Simulation summary

According to r²SCAN, Ba2SrSi6N2O12 (P3) has a volume of 13 Å^3/atom.

According to PBEsol, ZrO2 (P42/nmc) has a volume of 11 Å^3/atom. When it is measured, the volume is 11.13 Å³/atom (diffraction).

According to PBE+D3(BJ), WMoS2Te2 (Pm) has a volume of 21 Å^3/atom.

According to PBEsol, Si3GeSn2 (I-4m2) has a volume of 25 Å^3/atom.

According to CHGNet 0.3.0 (machine-learned potential), FeNiHfTiO6 (R3) has a volume of 11 Å^3/atom.

At the PBEsol level, CoAg (P-6m2) shows a volume of 14 Å^3/atom.

According to LDA, zinc-blende InSb has a volume of 34 Å^3/atom. Experimentally, it has a volume of 33.98 Å³/atom (diffraction).

At the PET-OMat-S (machine-learned potential) level, FeCoNi2 (P4mm) shows a volume of 11 Å^3/atom.

At the PET-OMat-S (machine-learned potential) level, Zr2AlN MAX phase shows a volume of 17 Å^3/atom.

At the PBE+D3(BJ) level, Bi2S3 (R-3m) shows a volume of 25 Å^3/atom. In experiments on Bi2S3 (Pnma), the volume is 25.11 Å³/atom (diffraction).

According to vdW-DF-cx, Be2Si2As3P (Pm) has a volume of 19 Å^3/atom.

According to PET-OMat-S (machine-learned potential), CoTa3S6 (P6_322) has a volume of 17 Å^3/atom.

At the LDA level, AgPt (P4/mmm) shows a volume of 15 Å^3/atom.

At the LDA level, Sr3Ca (P63/mmc) shows a volume of 44 Å^3/atom.

At the MACE-MPA-0+D3(BJ) (machine-learned potential) level, Hf2TiSnO8 (P2) shows a volume of 13 Å^3/atom.

At the PET-OMAD-S (machine-learned potential) level, ZrSi2N4 (P21/m) shows a volume of 12 Å^3/atom.